* SiGe in No. 160: DFT (PBEsol) a 7.856 angstrom, lattice parameter c 9.630 angstrom, ρ_calc 3.899 g cm⁻³, mean NN distance 2.388 angstrom, shortest center-to-vertex distance in the Ge coordination polyhedron 2.406 angstrom, longest Ge bond length in the first coordination shell 2.442 angstrom
* W6PtAl in No. 200: DFT (PBE) ρ_calc 17.38 g cm⁻³, mean NN distance 2.559 angstrom, a 5.021 angstrom, average W-site bond length (14 nearest neighbors) 2.918 angstrom
* CuAu-type CuInSe2: r2SCAN meta-GGA (remark: without LO-TO splitting) highest optical phonon frequency at Γ 209 cm⁻¹ [experiment: CuInSe2 (I-42d): highest zone-centre phonon 212 cm⁻¹ (unpolarised far-infrared reflectivity)]
* HfPtS2Se2, sheet: r2SCAN meta-GGA (remark: doubtful) electron affinity χ 4.9 eV
* Mn6RuPtC2 in No. 123: MACE-MPA-0 (machine-learned potential) volume 11 Å3/atom
* α-Ga2O3, -0.5% biaxial strain parallel to (11-20): HSE06@PBE computed energy gap 4.0 eV [experiment: unstrained Ga2O3 (α, corundum, R-3c): band gap 5.1 eV]
* In2GaAlO6 in No. 146: SevenNet-0+D3(BJ) (machine-learned potential) (remark: without LO-TO splitting) highest optical phonon frequency at Γ 642 cm⁻¹
* HfZrTiN3 in No. 156: DFT (PBE) N(E) within ~0.2 eV of E_F 0.342 states/eV per atom
* WMoS4, sheet, +2% uniaxial strain in its plane, at right angles to a shortest lattice vector: DFT (PBEsol) ionization potential (IP) 5.9 eV
* Cd6S3SeTe2 in No. 25: Stillinger-Weber (force field) (remark: without LO-TO splitting) highest optical phonon frequency at Γ 372 cm⁻¹
* NaLiSe2 in No. 156, P3m1 configuration, 25% heteroatomic pairs: DFT (PBEsol) volume 22 Å3/atom
* half-Heusler NbCoSb in F-43m, +0.8% biaxial strain in the (001) plane: DFT (PBEsol) (remark: without LO-TO splitting) highest optical phonon frequency at Γ 228 cm⁻¹
* MoSn2S6 in No. 148: rev-vdW-DF2 volume 22 Å3/atom
* Sc2Sb2Se3Te3 in No. 8, at 4.5 gigapascals: HSE03 (remark: doubtful: the step to a band edge, which was taken from another method's bands, may not hold here) computed lowest direct bandgap 0.545 eV
* Ba2TiSnO6 in No. 123, -2.25% biaxial strain in (110), no Poisson relaxation: DFT (PBEsol) mean NN distance 2.134 angstrom, shortest center-to-vertex distance in the Ti coordination polyhedron 1.908 angstrom, longest Ti bond length in the first coordination shell 2.011 angstrom
* B2 RuSi: DFT-LDA Hill shear modulus 120.5 GPa, Hill-averaged Young's modulus 317.2 GPa, elastic constant C11 555.8 GPa, elastic constant C12 154.5 GPa, elastic constant C44 84.51 GPa, isotropic Poisson ratio (VRH) 0.317